Li2MgI4 (space group C2/m) | GW (G₀W₀@r2SCAN) | computed VBM–CBM gap 5.4 eV
NbIrAgPt (space group Pmmm) | MACE-MPA-0 (machine-learned potential) | ΔHf -0.1 eV per atom
MgZn4Te5 (space group I-4) | B3PW91 | computed VBM–CBM gap 2.7 eV
MgCd2BeS4 (space group Pm) | r2SCAN | volume 22 Å^3/atom
Sc2Zr2Cu (space group I4/mmm), on the lattice of Sc2Zr2Ag | PBEsol | DOS near EF (about ±0.2 eV) 1.360 states/eV per atom | free-carrier plasma energy averaged over all directions 3.544 eV | unscreened plasma energy in the basal plane 3.833 eV | unscreened plasma frequency along c 2.879 eV | (ρλ)_avg over directions 11.23 10⁻¹⁶ Ω m² | basal-plane resistivity scaling figure of merit (ρ0λ) 10.06 10⁻¹⁶ Ω m²
CrIrTe (space group Cmcm), +2.4% shear strain between [010] and [001] | MS-PBEl | DOS near EF (about ±0.2 eV) 0.353 states/eV per atom
MgYPd4 (space group F-43m) | HSEsol | incompressibility 137 GPa
Rb2MgGeTe4 (space group I-42m) | r2SCAN | softest optical mode frequency at q = 0 (negative if unstable) 48.85 cm^-1
ScAl2N3 (space group I-4m2), uniaxial strain ε = +2% along [001] | r2SCAN | volume 12 Å^3/atom
Rb3KTe2 (space group P-4m2) | PET-MAD-S 1.6 (machine-learned potential) | ΔHf -1.2 eV per atom
rhombohedral Bi2Te3 (space group R-3m) | HSE06+D3(BJ) | softest optical mode frequency at q = 0 (negative if unstable) 44.06 cm^-1
TaVRh2 (space group P4/mmm) | LDA (remark: doubtful: it includes the strain energy of another functional's geometry) | ΔE_mix vs. P4/mmm VRh and P4/mmm TaRh -4.128 meV atom⁻¹
InB2P2Sb (space group P3m1) | PET-OMat-S (machine-learned potential) | C44 52.99 GPa | ν_VRH 0.240 | theoretical Vickers hardness (Hv, empirical model) 8.014 GPa | polycrystalline longitudinal sound velocity 5.676 km s⁻¹ | speed of sound (shear waves, polycrystal) 3.318 km s⁻¹ | elastic-constant Debye temperature TD 415.1 K
NbAu3 (space group P4/mmm) | mBEEF | DOS near EF (about ±0.2 eV) 0.526 states/eV per atom | average band velocity magnitude at EF 6.522 10⁵ m/s
K2PbBi2 (space group Ibam) | r2SCAN | DOS near EF (about ±0.4 eV) 0.449 states/eV per atom | highest zone-center phonon frequency of the computed cell 130.4 cm^-1
Ti2Si3C5 (space group P3m1) | PBEsol | ΔHf -0.2 eV per atom
BaCaCu (space group P4/nmm) | PET-OMAD-S (machine-learned potential) | ΔHf 0.1 eV per atom
B5N4Sb (space group I-4) | PBEsol | speed of sound (shear waves, polycrystal) 6.511 km s⁻¹ | elastic-constant Debye temperature TD 1073 K
Al2InP3 (space group P6322) | GFN1-xTB (tight binding) | highest zone-center phonon frequency of the computed cell 302.1 cm^-1 | ΔE_mix vs. P63/mmc AlP and P63/mmc InP -191.3 meV atom⁻¹
InAl3As4 (space group I4/mmm) | PBEsol | incompressibility 84 GPa
Mg2HgZn5Te8 (space group P3m1) | HSE06 | ρ 5.357 g/cm3 | average nearest-neighbor distance ⟨dNN⟩ 2.696 Å | unit-cell edge length a 4.428 Å | cell length c 29.15 Å | average of the 4 shortest interatomic distances from the Te site 2.720 Å
KSr2O6I (space group R-3) | optB86b-vdW | electron effective mass 0.59 m_0
Au3AlGa2O6 (space group C2/m), on the lattice of Ag3AlGa2O6 | PBEsol | average nearest-neighbor distance ⟨dNN⟩ 1.975 Å | average of the 2 shortest interatomic distances from the Au site 2.089 Å
Cu3Ni3Sn2 (space group Fmmm), +3% equibiaxial strain in (100) | r2SCAN | volume 13 Å^3/atom
LiSrSb (space group P4/nmm) | SOGGA | computed direct band gap 0.560 eV
MoCoSi (space group P-62m) | SCAN (remark: doubtful: the average over energy may be far from the value at the Fermi level itself, and can even change the other way) | DOS near EF (about ±0.2 eV) 0.835 states/eV per atom
Zr2TiPt (space group P4/mmm), on the lattice of Zr2TiNi | r2SCAN+rVV10 | computed VBM–CBM gap 0.0 eV
TiIr2Ga (space group I4/mmm) | PBEsol | C13 195.4 GPa | C33 372.4 GPa | C44 118.8 GPa | ν_VRH 0.307 | polycrystalline longitudinal sound velocity 5.246 km s⁻¹ | speed of sound (shear waves, polycrystal) 2.770 km s⁻¹
MgBi2O4 (space group C2/m) | LDA | computed VBM–CBM gap 2.0 eV
Ga3AlAs4 (space group Cm) | GFN1-xTB (tight binding) | volume 25 Å^3/atom
InGaBP3 (space group P3m1), +1% biaxial (0001) strain at constant perpendicular cell length | r2SCAN | total energy per atom referenced to zero strain 2.206 meV atom⁻¹ | average in-plane stress (σxx + σyy)/2 (tensile > 0) 1.897 GPa
ZnSnP2 (zinc tin diphosphide) (space group P-4m2) | PBEsol | softest optical mode frequency at q = 0 (negative if unstable) 79.44 cm^-1 | average lattice thermal conductivity at room temperature 48.75 W m⁻¹ K⁻¹ | lattice thermal conductivity perpendicular to the c axis at room temperature 51.24 W m⁻¹ K⁻¹ | κL along the c axis at room temperature 43.76 W m⁻¹ K⁻¹ | isotopically pure lattice thermal conductivity κ_pure at room temperature, averaged over x, y and z 58.12 W m⁻¹ K⁻¹; vs measured: ZnSnP2 (I-42d): thermal conductivity = 4.2 W/(m K) (polycrystal, 300 K, flash thermal diffusivity)